{"compound": "CaIrMnSi2", "space_group": "I-4m2", "method": "GGA-PBEsol", "atomic volume [Å3/atom]": 16.1}
{"compound": "2H-TaS2", "space_group": "P6_3/mmc, #194", "system": "biaxially strained by +1.5% in the (0001) plane", "observed": "unstrained TaS2 (P63/mmc): volume = 19.18 Å³/atom (diffraction)", "method": "LDA", "atomic volume [Å3/atom]": 18.2}
{"compound": "MoSeTe", "space_group": "P3m1, #156", "method": "r²SCAN+rVV10", "atomic volume [Å3/atom]": 23.0}
{"compound": "ordered Ba0.5Ca0.5AgP", "space_group": "P-3m1, #164", "method": "r²SCAN", "atomic volume [Å3/atom]": 23.3}